According to DFT-LDA, Eu3In2P4 (space group Pnnm) has a cell volume per atom of 23 Å3/atom. In the lab, Eu3In2P4 (Pnnm) shows a volume of 25.59 Å³/atom (90 K, diffraction).
According to revPBE+D3, B1 cerium mononitride has a cell volume per atom of 16 Å3/atom. In experiments on it, the volume is 15.73 Å³/atom (diffraction).